We ran DFT-LDA on Ge₃N₈Si₃ in P-6 and found that its electron effective mass is 0.38 m_e.

We ran GGA-PBEsol on CuK₅Se₃ in P-62m (-0.75% biaxial strain parallel to (0001)) and found that its cell volume per atom is 34 Å^3/atom.

When CrFe3O6 in R3 is calculated with rigid-ion Morse (force field), the Hill shear modulus is 113.4 GPa, the Young's modulus (Voigt–Reuss–Hill average) is 292.5 GPa, the elastic tensor component C11 is 386.9 GPa, the elastic tensor component C12 is 163.3 GPa, the elastic tensor component C13 is 159.5 GPa and the elastic tensor component C33 is 347.1 GPa.

When Ga₂In₃N₆Sc in C2 is calculated with PET-MAD-S 1.6 (machine-learned potential), the ΔE_f is -0.3 eV per atom.

When paraelectric lithium niobate ((11-20) biaxial strain, ε_∥ = -3%, ε_⊥ = 0) is calculated with PET-OMAD-S (machine-learned potential), the E(ε) − E(0) is 22.44 meV per atom and the half-trace of the in-plane stress tensor (compression negative) is -12.11 GPa.

When AgCu₃O₂ in Cmce ((001) biaxial strain, ε_∥ = +2%, ε_⊥ = 0) is calculated with DFT-LDA, the electron effective mass is 0.92 m_e.

We ran r²SCAN on rock-salt ZrC in Fm-3m and found that its cell volume per atom is 13 Å^3/atom. In the lab, ZrC (Fm-3m) shows a volume of 12.98 Å³/atom (298 K, diffraction).

We ran GGA-PBEsol on L10 AuAg in P4/mmm (+1% biaxial strain in the (100) plane) and found that its DOS within ~0.2 eV of E_F is 0.243 states/eV per atom, its average Fermi velocity is 11.59 10⁵ m/s, its E(ε) − E(0) is 2.304 meV per atom and its half-trace of the in-plane stress tensor (compression negative) is 2.225 GPa.

When MoNbSe₈W₂ in Pmm2 (-1.5% biaxial strain parallel to (010)) is calculated with PBE+D3(BJ), the E(ε) − E(0) is 6.633 meV per atom and the half-trace of the in-plane stress tensor (compression negative) is -3.511 GPa.

When Pd₃Si₂ in P-6m2 is calculated with PET-OMat-S (machine-learned potential) (remark: doubtful: the cell is unstable against strain in DFT), the elastic tensor component C11 is 180.9 GPa, the elastic tensor component C12 is 172.6 GPa, the elastic tensor component C13 is 131.3 GPa, the elastic tensor component C33 is 171.7 GPa and the elastic tensor component C44 is -88.81 GPa.

When indium (In) in C2/m is calculated with RPBE, the DOS within ~0.4 eV of E_F is 0.497 states/eV per atom.

When orthorhombic nickel monosilicide in Pnma (+1% axial strain in the [010] direction) is calculated with MS2, the DOS within ~0.2 eV of E_F is 0.242 states/eV per atom.

We ran CHGNet 0.3.0+D3(BJ) (machine-learned potential) on wurtzite AlSb in P63mc (+1.5% biaxial strain in the (0001) plane) and found that its cell volume per atom is 29 Å^3/atom. In the lab, unstrained AlSb (F-43m) shows a volume of 28.86 Å³/atom (diffraction).

When Ca₂LaMn₄O₈ in Amm2 is calculated with PBE+U, the cell volume per atom is 14 Å^3/atom.

We ran PBE+D4 on tridymite-type aluminum phosphate in P6₃mc (+2.4% biaxial strain parallel to (0001)) and found that its E(ε) − E(0) is 12.92 meV per atom and its half-trace of the in-plane stress tensor (compression negative) is 4.803 GPa.

When AsNb₃P₂ in Cc is calculated with GGA-PBEsol, the frequency of the lowest Γ-point optical mode (negative values denote imaginary frequencies) is 133.6 cm^-1.